Computed values

| formula | symmetry | system | method | volume [Å³ per atom] | expt. |
|---|---|---|---|---|---|
| TiWMoIr | F$\bar{4}$3m | - | rMS-RPBEl | 15.2 | - |
| RbLiCdSe$_2$ | I$\bar{4}$m2 | - | DFT (r2SCAN) | 27.1 | - |
| ScHfGa$_6$ | P4/mmm | - | MS2 | 16.7 | - |
| NaAg$_4$Cl$_5$ | I4/mmm | -0.75% uniaxial strain along [001] | hybrid DFT (HSE06) | 22.0 | - |
| Mg$_2$Zr$_2$Cd | I4/mmm | - | hybrid DFT (HSE06) | 21.9 | - |
| VTi$_2$SiC$_4$ | P3m1 | - | PET-OMat-S (machine-learned potential) | 12.1 | - |
| Pd$_2$B | P6$_3$/mmc | - | DFT (r2SCAN) | 12.5 | Pd2B (Pnnm): volume 12.47 Å³/atom (diffraction) |
| Sc$_4$La$_3$BiO$_{12}$ | P1 | - | DFT (r2SCAN) | 13.4 | - |
| K$_2$Li$_4$BiSb | Pmm2 | -1.5% uniaxial strain along [001] | hybrid DFT (HSE06) | 28.1 | - |
| YSI | R$\bar{3}$m | - | optB88-vdW | 31.3 | - |
| SrInSn | P6$_3$mc | - | DFT-PBEsol | 29.1 | - |
| Ca$_2$Li$_3$ | P$\bar{3}$m1 | - | hybrid DFT (HSE06) | 31.3 | - |
| AgInCl4 | I-4 | at 6 GPa | DFT (r2SCAN) | 22.9 | - |
| stannite Ag$_2$CoSnS$_4$ | - | - | SevenNet-l3i5 (machine-learned potential) | 23.0 | - |
| V7W | I4/mmm | - | hybrid DFT (HSE06) | 13.4 | - |
| BaSrAg$_2$Ga$_2$ | P$\bar{3}$m1 | - | r²SCAN+SOC | 27.6 | - |
| Ga$_2$AsSb | R$\bar{3}$m | - | DFT-PBEsol | 20.9 | - |
| PbCdSn$_2$Te$_4$ | P2/m | -2.4% uniaxial strain along [001] | BEEF-vdW | 33.3 | - |
| RbCuO | I4/mmm | - | DFT-PBEsol | 21.4 | volume 22.04 Å³/atom (diffraction) |
| Pb$_4$MgS$_5$ | R$\bar{3}$m | - | HISS | 24.5 | - |
| L12 Fe$_3$Ga | - | - | DFT (r2SCAN) | 12.1 | volume 12.45 Å³/atom (diffraction) |
| TaAsO$_5$ | P4/nmm | - | DFT-PBEsol | 12.8 | - |
| Al$_2$B$_4$AsP$_5$ | Cm | - | r²SCAN+rVV10 | 14.7 | - |
| V$_2$MnFe | Fm$\bar{3}$m | - | SevenNet-0 (machine-learned potential) | 11.8 | - |
| Hf$_3$SnO$_8$ | C2/m | - | hybrid DFT (HSE06) | 12.5 | - |
| SnPb3SSe2Te | Pmm2 | - | DFT (r2SCAN) | 29.9 | - |
| Cd$_2$Ge | Fm$\bar{3}$m | - | DFT (LDA) | 22.0 | - |
| AgHg$_2$ScSe$_4$ | I$\bar{4}$2m | - | CAM-B3LYP | 29.0 | - |
| stannite Cu2MnSnSe4 | I-42m | - | N12 | 23.0 | - |
| germanium phosphide | P$\bar{6}$m2 | - | PBEsol+D3(BJ) | 16.4 | GeP (C2/m): volume 20.75 Å³/atom (90 K, diffraction) |
| Na$_2$Pd$_3$Se$_4$ | Fmmm | - | PBE0 | 23.2 | - |
| K$_2$LiSb | F$\bar{4}$3m | - | vdW-DF-cx | 30.0 | - |